Ge₅SiN₈ (space group R3̄m, No. 166) (+0.75% biaxial strain parallel to (112̄0)) was studied in PET-MAD-S 1.6+D3(BJ) (machine-learned potential), where its strain-induced change in total energy equals 1.987 meV per atom and its average in-plane stress (σxx + σyy)/2 (tensile > 0) equals 4.394 GPa. Within PW91, VPb₃ (space group Pm3̄n, No. 223) is found to have a formation energy from the elements of 0.46 eV/atom. Within PBE+D3, Ba₂AuInCl₈ (space group P4mm, No. 99) is found to have a density of states N(E) averaged over approximately EF ± 0.4 eV of 0.121 states/eV per atom. AlCu (space group P4/mmm, No. 123) was studied in GGA-PBEsol, where its density of states N(E) averaged over approximately EF ± 0.2 eV equals 0.329 states/eV per atom and its average Fermi velocity equals 9.479 10⁵ m/s. K₂ZrWO₆ (space group P4/mmm, No. 123) was studied in SCAN, where its calculated bandgap energy equals 0.00 eV. Within GGA-PBE, rhombohedral double perovskite Ba₂BiTaO₆ is found to have an atomic volume of 16.1 Å³/atom. AsTaBr8 (space group P2/m) was studied in HSE06@PBE, where its calculated bandgap energy equals 1.24 eV. TaAl (space group P4/mmm) (on the lattice of VAl) was studied in r²SCAN (remark: doubtful), where its average Fermi velocity equals 6.425 10⁵ m/s. SiGe (space group Imm2, No. 44) (-1% biaxial strain parallel to (001)) was studied in Tersoff (force field), where its strain-induced change in total energy equals 2.527 meV per atom and its average in-plane stress (σxx + σyy)/2 (tensile > 0) equals -1.919 GPa. Within GGA-PBEsol, Mo5RuAl2 (space group P-4m2) (-0.8% biaxial strain in the (110) plane) is found to have a perpendicular strain ε⊥ along the (110) normal of 0.648 %. Within CHGNet 0.3.0 (machine-learned potential), HfTi2NbO8 (space group Cmmm) is found to have a wavenumber of the lowest-lying optical phonon at the Brillouin zone centre (negative if imaginary) of 55.11 cm^-1. Fe₃Co₄Pt₅ (space group Pmmm, No. 47) was studied in optB86b-vdW, where its density of states N(E) averaged over approximately EF ± 0.4 eV equals 0.956 states/eV per atom, its spin polarization near EF equals -48.22 % and its max. atomic spin moment ms equals 3.002 μB. Within rigid-ion Morse (force field), TiSi₂O₆ (space group C2, No. 5) (-1.6% biaxial strain parallel to (001)) is found to have an atomic volume of 13.9 Å³/atom. Mg₅ZnO₆ (space group C2/m, No. 12) (+2% biaxial strain parallel to (001)) was studied in GGA-PBE, where its atomic volume equals 10.0 Å³/atom. Within GGA-PBE, Ga₃AlP₄ (space group Amm2, No. 38) is found to have a longest Al–X distance (X = first-shell neighbor) of 2.381 Å. MnWF₆ (space group R3̄, No. 148) (+0.8% biaxial strain parallel to (0001)) was studied in PET-OMat-S (machine-learned potential), where its atomic volume equals 16.8 Å³/atom. Sr₂MgB₂Se₆ (space group C2/m, No. 12) was studied in WC, where its atomic volume equals 24.3 Å³/atom. A two-dimensional crystal of In₄SSe₂Te₃ was studied in GGA-PBE, where its average nearest-neighbour interatomic distance equals 2.700 Å, its thickness between the outermost atoms equals 7.039 Å, its a-axis length equals 4.264 Å, its cell parameter along the b axis equals 7.365 Å and its avg. NN distance at the In site (6 neighbors) equals 3.053 Å. Within PET-OMAD-S (machine-learned potential), Nb3V3GaGe (space group R3) is found to have a wavenumber of the lowest-lying optical phonon at the Brillouin zone centre (negative if imaginary) of 112.7 cm^-1. TbFe6Sn6 (space group Cmcm) was studied in GGA-PBE, where its atomic volume equals 17.6 Å³/atom. In the lab, it shows a volume of 17.22 Å³/atom (diffraction). Within PET-OMat-S (machine-learned potential), Pt₃Fe₃Co₂ (space group P4̄m2, No. 115) is found to have an elastic stiffness constant C44 of 91.43 GPa, a Voigt-Reuss-Hill Poisson ratio ν_VRH of 0.278, a speed of sound (longitudinal, polycrystalline) of 4.127 km s⁻¹, a vt (polycrystal) of 2.289 km s⁻¹ and a θD^el of 321.2 K. K₄CdP₂ (space group R3̄m, No. 166) (uniaxially strained by +1.6% along [112̄0]) was studied in GGA-PBEsol, where its wavenumber of the lowest-lying optical phonon at the Brillouin zone centre (negative if imaginary) equals 50.88 cm^-1. Within optB88-vdW, Ba₂SnPbO₆ (space group I4/m, No. 87) is found to have a formation energy from the elements of -2.20 eV/atom. Within GGA-PBE, HfVNiSi₄ (space group Cmcm, No. 63) is found to have a formation energy from the elements of -0.49 eV/atom. Within GGA-PBE, TiGeO₄ (space group Pmn2₁, No. 31) (at the lattice parameters of SnGeO₄) is found to have an average nearest-neighbour interatomic distance of 1.934 Å and an avg. NN distance at the Ti site (6 neighbors) of 2.040 Å. Within GGA-PBE, Tl₃BiF₆ (space group Fm3̄m, No. 225) (at 2 GPa) is found to have a me* of 0.80 m_e. A two-dimensional crystal of YTeI was studied in HSE (remark: doubtful), where its ionisation energy equals 6.68 eV. Within SCAN, LuTaO₄ (space group P4̄m2, No. 115) is found to have a calculated minimum direct energy gap of 3.110 eV. Within Stillinger-Weber (force field), Cd₃S₂Te (space group P3m1, No. 156) (-1% biaxial strain parallel to (0001)) is found to have a strain-induced change in total energy of 1.908 meV per atom and an average in-plane stress (σxx + σyy)/2 (tensile > 0) of -1.128 GPa. InGa₂Sb₃ (space group P6₃mc, No. 186) was studied in GGA-PBE, where its isotropic shear modulus μ (Hill approximation) equals 23.09 GPa, its VRH-averaged elastic modulus E equals 58.33 GPa, its elastic stiffness constant C11 equals 72.75 GPa, its elastic stiffness constant C12 equals 27.68 GPa, its elastic stiffness constant C13 equals 19.70 GPa and its elastic stiffness constant C33 equals 89.50 GPa. Within GGA-PBE, KRbAl₂Ge₂O₈ (space group P3, No. 143) is found to have an atomic volume of 16.4 Å³/atom. Within GGA-PBE, Ti2Si3C5 (space group P3m1) (+1.6% uniaxial strain along [1-100]) is found to have a strain-induced change in total energy of 2.787 meV per atom and a σ_uniaxial (tensile > 0) of 4.956 GPa.